Computed values

We ran DFT-PBE on Ni2RuPtSi4 in Pm and found that its mean atomic volume is 13.4 A^3/atom.
When AuTi in P-6m2 (1 + 1 superlattice) is calculated with MACE-MPA-0 (machine-learned potential), the mean atomic volume is 17.3 A^3/atom. Experimentally, AuTi (Pm-3m) has a volume of 17.23 Å³/atom (diffraction).
When Ni6GaGe in P4/mmm (1 + 1 superlattice) is calculated with DFT-PBE, the mean atomic volume is 11.5 A^3/atom.
When AgCsO in Cmcm is calculated with DFT (r2SCAN), the mean atomic volume is 30.1 A^3/atom. As measured, AgCsO (I4/m) has a volume of 27.01 Å³/atom (diffraction).
We ran DFT-PBE on AgLi2Sb in F-43m and found that its mean atomic volume is 18.4 A^3/atom. In the lab, it shows a volume of 17.83 Å³/atom (diffraction).
When chalcopyrite GaAgSe2 is calculated with DFT (r2SCAN), the mean atomic volume is 24.9 A^3/atom. In the lab, it shows a volume of 24.42 Å³/atom (diffraction).
We ran SevenNet-l3i5 (machine-learned potential) on AlInAs2 in R3m and found that its mean atomic volume is 26.6 A^3/atom.
When Cd4TeSSe2 in P3m1 (1 + 1 superlattice) is calculated with DFT-PBEsol, the mean atomic volume is 28.8 A^3/atom.
When Ni2PdCoGe2Si2 in Pm (2 + 2 superlattice) is calculated with PET-OMat-S (machine-learned potential), the mean atomic volume is 13.5 A^3/atom.
We ran DFT-PBEsol on SnIn in P3m1 (2 + 2 superlattice) and found that its mean atomic volume is 25.8 A^3/atom.
We ran EAM (force field) on NiPdFe2 in P4/mmm and found that its mean atomic volume is 12.5 A^3/atom.
We ran PET-OMat-S (machine-learned potential) on Ru2CoMnO6 in R3 (1 + 1 superlattice) (remark: not the ground state) and found that its mean atomic volume is 10.8 A^3/atom.
When TiHfO4 in P2/c (2 + 2 superlattice) is calculated with DFT (LDA), the mean atomic volume is 12.3 A^3/atom.
We ran PET-OMat-S (machine-learned potential) on Nb2Mo2W2IrPt in P1 (2 + 2 superlattice) and found that its mean atomic volume is 16.3 A^3/atom.
We ran DFT (r2SCAN) on LaRhAs in I41md and found that its mean atomic volume is 22.0 A^3/atom. In experiments on LaRhAs (I41md), the volume is 21.84 Å³/atom (diffraction).
When α-Cr is calculated with DFT-PBEsol, the mean atomic volume is 11.1 A^3/atom. Experiment gives it a volume of 11.99 Å³/atom (diffraction).